Computed values

formula; space group; case; theory; remark; result; expt.
trigonal Au3CdPb; P3m1; -0.5% uniaxial deformation along [11-20]; PBEsol; -; volume 21.5 Å³ per atom; -
hexagonal Zr5Sn3Se; P6_3/mcm; (0001) in-plane biaxial strain of +1.6%, no out-of-plane cell relaxation; PBEsol; -; "density of states within about 0.4 eV of the Fermi level 0.492 states/eV per atom; energy relative to the unstrained cell 10.11 meV/atom; mean in-plane stress, positive in tension 4.668 GPa"; -
rock-salt burnt lime; -; -; PBEsol; without LO-TO splitting; highest zone-center phonon frequency 277 cm⁻¹; highest zone-centre phonon 311 cm⁻¹
TiPdAlAs; Pmn21; -; r2SCAN; -; density of states within about 0.2 eV of the Fermi level 0.541 states/eV per atom; -
Cu2ZnSnS4; I-4; -; PBE; -; formation energy -0.49 eV per atom; formation enthalpy -468 kJ/mol (at 298 K, by reaction calorimetry from simple sulphides)
orthorhombic Ag5CuGe2; Pmm2; -; PBE; doubtful: it includes the strain energy of another functional's geometry; formation energy 0.12 eV per atom; -
CsCl-type ruthenium monosilicide; Pm-3m; -; LDA; -; volume 12.1 Å³ per atom; -
orthorhombic ordered Zr0.5Ti0.5Si2; F222; -0.8% (010) biaxial strain; r2SCAN; -; volume 15.1 Å³ per atom; -
C11b Hf2Cu; -; -; PBE; without LO-TO splitting; highest zone-center phonon frequency 161 cm⁻¹; -
Na4SrCS; P-6m2; -; SevenNet-l3i5 (machine-learned potential); -; volume 23.2 Å³ per atom; -
cubic MgPbHfTiO6; F-43m; -; MACE-MPA-0+D3(BJ) (machine-learned potential); without LO-TO splitting; highest zone-center phonon frequency 874 cm⁻¹; -
monoclinic Co2TiAl4; Cm; -; r2SCAN; -; "density 4.886 g/cm³; mean distance to the nearest neighbour 2.497 Å; lattice constant a 9.162 Å; lattice constant b 2.849 Å; lattice constant c 7.133 Å; β of the conventional cell 92.54 °"; -
NaInS2; R-3m; -; PET-OMat-S+D3(BJ) (machine-learned potential); -; volume 20.5 Å³ per atom; volume 20.76 Å³/atom (diffraction)
rhombohedral ScVC2; R-3m; -; PBE; -; volume 10.5 Å³ per atom; -
monoclinic ordered Si2.5Ge0.5N4; Pm; +4.5% (001) biaxial strain; PBE; -; "lattice constant a 8.065 Å; lattice constant b 3.088 Å; lattice constant c 7.645 Å; density 3.334 g/cm³; mean distance to the nearest neighbour 1.767 Å; shortest distance from N to its first shell of neighbours 1.727 Å"; -
orthorhombic K5RbS6; Amm2; -4.5% (100) biaxial strain; PBE; -; "energy relative to the unstrained cell 14.67 meV/atom; mean in-plane stress, positive in tension -1.629 GPa"; -
orthorhombic GeSi2; Imm2; under 1 GPa pressure; GFN1-xTB (tight binding); -; volume 22.5 Å³ per atom; -
trigonal TiNbCrN3; P3m1; -; LDA; -; "density of states within about 0.4 eV of the Fermi level 0.530 states/eV per atom; spin polarisation near the Fermi level 13.07 %; largest spin moment on one atom 1.901 μB"; -
TiMoRh3Co3; P4mm; +1.6% biaxial strain in the (001) plane, other dimensions held; PBEsol; -; "mean distance to the nearest neighbour 2.558 Å; shortest distance from Mo to its first shell of neighbours 2.488 Å; longest distance from Mo to its first shell of neighbours 2.649 Å"; -
rhombohedral HgCd3Zn3Se7; R3m; -; PET-OMAD-S (machine-learned potential); -; "shear modulus (Hill average) 19.46 GPa; Young's modulus (Hill average) 52.18 GPa; elastic constant C11 82.90 GPa; elastic constant C12 39.50 GPa; elastic constant C13 37.35 GPa; elastic constant C33 98.03 GPa"; -
tetragonal PbCaCu2Se4; P4/mmm; -; PBE; -; "density 5.960 g/cm³; mean distance to the nearest neighbour 2.639 Å; lattice constant a 4.876 Å; lattice constant c 8.088 Å; mean distance from the Pb site to its 8 nearest neighbours 3.215 Å"; -
β-tritin tetranitride; -; -; r2SCAN; doubtful; hole mass (harmonic mean over directions) 2.279 m_e; -
tetragonal niobium monophosphide (NbP); I4_1md; +2.25% (001) biaxial strain; PBEsol; -; "lattice constant a 3.394 Å; lattice constant c 11.07 Å; density 6.455 g/cm³; mean distance to the nearest neighbour 2.531 Å; shortest distance from P to its first shell of neighbours 2.531 Å; longest distance from P to its first shell of neighbours 2.559 Å"; "unstrained NbP (I41md): a = 3.334, c = 11.373 Å (single crystal, single-crystal X-ray diffraction); unstrained NbP (tetragonal, I41md): density 6.5 g/cm³ (298 K)"
rhombohedral ordered AgCl0.5Br0.5; R-3m; +1.5% (0001) biaxial strain; GFN1-xTB (tight binding); -; "energy relative to the unstrained cell 0.688 meV/atom; mean in-plane stress, positive in tension 0.328 GPa"; -
trigonal In2GaAs3; P3m1; P3m1-ordered, unlike-pair fraction 33%; PBE0; -; calculated band gap 0.37 eV; -
hexagonal MoFeCo2P2; P-62m; +3% uniaxial deformation along [0001]; LDA; -; "density of states within about 0.4 eV of the Fermi level 0.824 states/eV per atom; spin polarisation near the Fermi level -17.21 %; largest spin moment on one atom 1.877 μB"; -
SnHgSeTe; -; sheet, +0.75% biaxial strain in its plane; PET-OMat-S (machine-learned potential); -; "energy relative to the unstrained cell 0.574 meV/atom; mean in-plane stress, positive in tension 0.292 N/m"; -
tetragonal ZrWMnOs; I-4m2; -; LDA; -; "density of states within about 0.4 eV of the Fermi level 0.891 states/eV per atom; largest spin moment on one atom 0.699 μB"; -
Li3SeS2; P4/mmm; at 5 GPa; PBEsol; -; volume 14.3 Å³ per atom; -
hexagonal CdSiSe2; P-6m2; -3% uniaxial deformation along [0001]; rev-vdW-DF2; -; volume 26.1 Å³ per atom; -
tetragonal Na2TiMoO6; P4/mmm; -; MACE-MPA-0 (machine-learned potential); -; elastic constant C44 69.99 GPa; -
orthorhombic Na2PtO2; Immm; (001) in-plane biaxial strain of +2.4%, no out-of-plane cell relaxation; LDA; -; lowest optical phonon at the zone centre (negative if imaginary) 134.9 cm⁻¹; -